Within PBEsol, Ga<sub>Zn</sub> in LuNiZnIn (F-43m, no. 216) (1 in every 8 substituted) is found to have a substitution energy of -0.05 eV. Within PBE, In<sub>6</sub>As<sub>2</sub>PSb<sub>3</sub> (P31m, no. 157) is found to have a volume of 32.4 Å³ per atom. Within PBEsol, the (10-10) surface plane of HfTa<sub>2</sub>C<sub>3</sub> (P-3m1, no. 164) (thickness t = 5.5 Å) is found to have a density of states within about 0.2 eV of the Fermi level of 0.551 states/eV per atom. Within GFN1-xTB (tight binding), As substituting for S (next to 3 Zr) in ZrMoS4 (P-6m2) (1 in 16) (remark: doubtful: it relaxed to a cell whose proportions differ from the given one's by over 8%) is found to have a density of states within about 0.4 eV of the Fermi level of 0.350 states/eV per atom. Li<sub>3</sub>InGa (R3m, no. 160) was studied in PET-OMat-S (machine-learned potential) (remark: without LO-TO splitting), where its highest zone-center phonon frequency equals 366 cm⁻¹. Within HSE06, the (010) surface plane of Al<sub>2</sub>B<sub>2</sub>As<sub>3</sub>Sb (Cm, no. 8) (thickness t = 9.3 Å) is found to have an electron affinity of 4.16 eV. The (11-20) surface of CaV2As2 (P-3m1) (3.9 Å film) was studied in PBE, where its ionization potential equals 4.10 eV. Within LDA, a neutral S vacancy in a sheet of ZrS2 (under -0.75% of biaxial strain in its plane, 36-atom cell) is found to have a work function of 5.40 eV. Within PBEsol, ZrTiRe<sub>4</sub> (P6<sub>3</sub>mc, no. 186) is found to have a bulk modulus of 273 GPa. P<sub>S</sub> (next to 3 Mo) in TaMoS<sub>4</sub> (P-6m2, no. 187) (1 in every 36 substituted) was studied in PBE+D3(BJ), where its lattice constant a equals 3.232 Å, its lattice constant c equals 11.95 Å, its mean distance from the doped site to its 3 nearest neighbours equals 2.429 Å and its change in volume per atom equals -0.231 %. Fe<sub>5</sub>Co<sub>2</sub>Pt<sub>2</sub>Ni (P4/mmm, no. 123) was studied in r2SCAN, where its density of states within about 0.4 eV of the Fermi level equals 0.586 states/eV per atom, its spin polarisation near the Fermi level equals -54.37 % and its largest spin moment on one atom equals 3.077 μB. A thin film exposing the (001) face of lithium nitride hydride (Li<sub>4</sub>NH) (thickness: approx. 10 Å) was studied in PBEsol, where its lattice constant a equals 4.813 Å, its lattice constant b equals 4.813 Å and its height between the outermost atoms equals 9.076 Å. Within LDA, S substituting for N (next to 3 Al and 3 Y) in YScAl2N4 (R-3m) (1 in 16) (remark: doubtful: it includes the strain energy of another functional's geometry) is found to have a substitution energy of 2.01 eV. Within PET-OMat-S (machine-learned potential), LaSnPb2 (P4/mmm) is found to have a transverse speed of sound in a polycrystal of 1.398 km/s and an elastic Debye temperature of 150.3 K. The (100) surface of monoclinic GaAlO3 (C2/m) (11.7 Å film) was studied in HSE06@PBE, where its electron affinity equals 3.21 eV. Within r2SCAN+rVV10, TaSnSe<sub>4</sub> (C2/m, no. 12) is found to have a density of states within about 0.4 eV of the Fermi level of 0.285 states/eV per atom. The (010) surface plane of silicon(IV) oxide (SiO<sub>2</sub>) (Pna2<sub>1</sub>, no. 33) (thickness t = 7.0 Å) was studied in PBE (remark: doubtful: it includes the strain energy of another functional's geometry), where its surface energy equals 1.86 J/m². As measured, SiO2 (phase not stated) has a mean surface energy of 0.3 J/m². rhombohedral diindium trioxide was studied in SevenNet-0 (machine-learned potential), where its volume equals 13.3 Å³ per atom. In experiments on it, the volume is 12.61 Å³/atom (diffraction). Within r2SCAN, the (11-20) surface plane of Al<sub>2</sub>GaP<sub>2</sub>As (P3m1, no. 156) (thickness t = 3.9 Å) is found to have a surface energy of 0.73 J/m². Within PBE, the (11-20) surface plane of Mg<sub>2</sub>HgZnTe<sub>4</sub> (R3m, no. 160) (thickness t = 11.4 Å) is found to have a mean distance to the nearest neighbour of 2.742 Å, a distance between the film's outermost nuclei of 9.910 Å and a shortest distance between two atoms of 2.613 Å. The (010) surface plane of In<sub>4</sub>AlP<sub>3</sub>As<sub>2</sub> (Cm, no. 8) (thickness t = 8.3 Å) was studied in LDA (remark: doubtful: it includes the strain energy of another functional's geometry), where its surface energy equals 0.76 J/m². Within PBE, HfMoP2 (Imm2) is found to have a formation energy of -0.93 eV per atom. Within GW (G₀W₀@PBE), Rb<sub>2</sub>LiInCl<sub>6</sub> (Fm-3m, no. 225) is found to have a calculated band gap of 5.47 eV. Within SevenNet-0 (machine-learned potential), the (10-10) surface of wurtzite CdTe (P63mc) (12.1 Å film) is found to have a surface energy of 0.15 J/m². Within PBE, the (11-20) surface plane of InAlSb<sub>2</sub> (R3m, no. 160) (thickness t = 9.0 Å) is found to have an electron affinity of 3.76 eV. The (010) surface plane of H-lanthanum orthoborate (P2<sub>1</sub>/m, no. 11) (thickness t = 5.1 Å) was studied in HSE06, where its ionization potential equals 7.63 eV. The (010) surface plane of HfTa<sub>2</sub>Nb<sub>2</sub>C<sub>5</sub> (Cm, no. 8) (thickness t = 6.7 Å) was studied in PBEsol, where its mean distance to the nearest neighbour equals 2.156 Å, its distance between the film's outermost nuclei equals 4.594 Å and its shortest distance between two atoms equals 2.075 Å. The (001) surface plane of ditantalum pentoxide (Ta<sub>2</sub>O<sub>5</sub>) (C2/m, no. 12) (thickness t = 13.8 Å) was studied in LDA, where its surface energy equals 1.06 J/m². Within PBE, the (0001) surface of TaGe2 (P6222) (9.0 Å film) is found to have a work function of 4.18 eV. Within HSE03, Sb<sub>Te</sub> (site 3 of 7) in Cd<sub>3</sub>Hg<sub>2</sub>Zn<sub>2</sub>Te<sub>7</sub> (R3m, no. 160) (14.3% Sb doping) (remark: doubtful: the moment doesn't fit the electron count, so bands are partly filled on this k-mesh) is found to have a calculated gap between filled and empty levels of 0.000 eV, a net spin moment of the cell of 0.555 μB and a largest spin moment on one atom of 0.215 μB. The (100) surface plane of Pb<sub>2</sub>SSe (P4/nmm, no. 129) (thickness t = 8.6 Å) was studied in PBEsol, where its mean distance to the nearest neighbour equals 2.781 Å, its distance between the film's outermost nuclei equals 6.437 Å and its shortest distance between two atoms equals 2.726 Å. Within PBEsol, the (11-20) surface plane of In<sub>2</sub>AlAs<sub>3</sub> (P3m1, no. 156) (thickness t = 4.2 Å) is found to have an electron affinity of 3.67 eV.